{"compound": "potassium metathiosilicate (K2SiS3)", "space_group": "C2/m", "method": "r2SCAN+rVV10", "atomic volume [Å3/atom]": 26.5}
{"compound": "Sn3As4", "space_group": "P-43m", "method": "r2SCAN+rVV10", "atomic volume [Å3/atom]": 27.6}
{"compound": "ZrZnBi", "space_group": "P4/nmm", "method": "r²SCAN", "atomic volume [Å3/atom]": 23.0}
{"compound": "FeSbTe", "space_group": "P21/c", "method": "r²SCAN", "atomic volume [Å3/atom]": 21.4}
{"compound": "CaYFeH5", "space_group": "Imm2", "method": "r²SCAN", "atomic volume [Å3/atom]": 10.3}
{"compound": "lithium hexafluorosilicate (Li2SiF6)", "space_group": "P312", "method": "HSE06", "atomic volume [Å3/atom]": 10.0}
{"compound": "PtGeS", "space_group": "P213", "method": "r²SCAN", "atomic volume [Å3/atom]": 17.1}
{"compound": "Gd7Ni2B4C7", "space_group": "I4/mmm", "method": "r²SCAN", "atomic volume [Å3/atom]": 14.2}
{"compound": "Ba3Dy4O9", "space_group": "R-3c", "method": "r²SCAN", "atomic volume [Å3/atom]": 17.0, "measured": "Ba3Dy4O9 (R3): volume = 17.13 Å³/atom (diffraction)"}
{"compound": "BaC2", "space_group": "R-3m", "system": "no spin", "method": "HSE06", "atomic volume [Å3/atom]": 23.7}
{"compound": "TlCuF6", "space_group": "R-3", "method": "r2SCAN+rVV10", "atomic volume [Å3/atom]": 12.5}
{"compound": "ZrCuAl", "space_group": "Imma", "method": "r²SCAN", "atomic volume [Å3/atom]": 16.2}
{"compound": "CaAu3", "space_group": "Pm-3m", "method": "PBE", "atomic volume [Å3/atom]": 20.3}
{"compound": "Fe3IrN", "space_group": "Pm-3m", "method": "r²SCAN", "atomic volume [Å3/atom]": 11.3}
{"compound": "Li6Mn2O5", "space_group": "P-1", "method": "r²SCAN", "atomic volume [Å3/atom]": 9.9}
{"compound": "GaMoO3", "space_group": "C2/m", "method": "r2SCAN+U+rVV10", "atomic volume [Å3/atom]": 11.9}